crystal  space group  system  method  result  observed
InN  F-43m  at 5 GPa  r2SCAN  cell parameter a 4.944 angstrom; density 7.080 g/cm³; average nearest-neighbor distance ⟨dNN⟩ 2.141 angstrom; shortest center-to-vertex distance in the In coordination polyhedron 2.141 angstrom; largest In–ligand distance in the first coordination shell 2.141 angstrom; volumetric change -3.261 %  InN (cubic, F-43m) at ambient pressure: a = 4.98 Å (300 K), density = 6.97 g/cm³ (X-ray)
Ti3NbAl12  No. 229  -  r2SCAN  cell parameter a 7.917 angstrom; density 3.750 g/cm³; average nearest-neighbor distance ⟨dNN⟩ 2.786 angstrom  -
FeRh3Al2  P4/mmm  -0.8% biaxial strain in the (001) plane  PBEsol  cell parameter a 2.931 angstrom; lattice parameter c 9.057 angstrom; density 8.933 g/cm³; average nearest-neighbor distance ⟨dNN⟩ 2.551 angstrom; shortest center-to-vertex distance in the Al coordination polyhedron 2.538 angstrom; largest Al–ligand distance in the first coordination shell 2.571 angstrom  -
PtTe2  No. 186  -  r2SCAN+rVV10  cell parameter a 4.000 angstrom; lattice parameter c 11.49 angstrom; density 9.394 g/cm³; average nearest-neighbor distance ⟨dNN⟩ 2.694 angstrom  PtTe2 (moncheite, P-3m1): density = 10.16 g/cm³
C6H10N22O4  No. 2  -  r2SCAN+D3(BJ)  cell parameter a 6.345 angstrom; lattice parameter c 8.422 angstrom; density 1.815 g/cm³; average nearest-neighbor distance ⟨dNN⟩ 1.194 angstrom; shortest center-to-vertex distance in the C coordination polyhedron 1.302 angstrom; largest C–ligand distance in the first coordination shell 1.432 angstrom  a = 6.389, b = 8.242, c = 8.439 Å (single crystal, 173 K, single-crystal X-ray diffraction, on the paper's own axes)
Si2CGe  No. 26  -  r2SCAN  cell parameter a 3.440 angstrom; lattice constant b 6.092 angstrom; lattice parameter c 5.723 angstrom; density 3.900 g/cm³; average nearest-neighbor distance ⟨dNN⟩ 2.036 angstrom; shortest center-to-vertex distance in the C coordination polyhedron 1.917 angstrom  -
Ca3ZnO  Pm-3m  -  r2SCAN  cell parameter a 4.803 angstrom; density 3.021 g/cm³; average nearest-neighbor distance ⟨dNN⟩ 2.601 angstrom  -
In2Al5P6As  No. 160  (11-20) plane strained biaxially by +0.75%  HSE06  cell parameter a 3.991 angstrom; lattice parameter c 68.71 angstrom; density 3.306 g/cm³; average nearest-neighbor distance ⟨dNN⟩ 2.400 angstrom; shortest center-to-vertex distance in the As coordination polyhedron 2.446 angstrom; largest As–ligand distance in the first coordination shell 2.641 angstrom  -
Sc2ZrTaN4  No. 10  -  r2SCAN  cell parameter a 5.484 angstrom; lattice constant b 3.163 angstrom; lattice parameter c 5.523 angstrom; density 7.678 g/cm³; average nearest-neighbor distance ⟨dNN⟩ 2.227 angstrom; angle β between the conventional lattice vectors a and c 109.3 °  -
In5AlP5Sb  No. 156  +1% strain applied along the [1-100] axis  r2SCAN  cell parameter a 4.220 angstrom; lattice parameter c 20.65 angstrom; density 4.609 g/cm³; average nearest-neighbor distance ⟨dNN⟩ 2.532 angstrom; shortest center-to-vertex distance in the P coordination polyhedron 2.357 angstrom; largest P–ligand distance in the first coordination shell 2.576 angstrom  -
NpCl3  P63/m  +1.5% uniaxial strain along [0001]  PBEsol  cell parameter a 7.238 angstrom; lattice parameter c 4.257 angstrom; density 5.904 g/cm³; average nearest-neighbor distance ⟨dNN⟩ 2.852 angstrom; shortest center-to-vertex distance in the Cl coordination polyhedron 2.852 angstrom; largest Cl–ligand distance in the first coordination shell 2.864 angstrom  unstrained NpCl3 (hexagonal, P63/m): a = 7.42, c = 4.282 Å, density = 5.56 g/cm³
wolframite-type InNbO4  -  +0.8% strain applied along the [100] axis  r2SCAN  cell parameter a 4.901 angstrom; lattice constant b 5.783 angstrom; lattice parameter c 5.143 angstrom; density 6.191 g/cm³; average nearest-neighbor distance ⟨dNN⟩ 1.956 angstrom; shortest center-to-vertex distance in the In coordination polyhedron 2.122 angstrom  InNbO4 (P2/c): a = 4.843, b = 5.771, c = 5.149 Å (powder X-ray diffraction at ambient conditions, on the paper's own axes)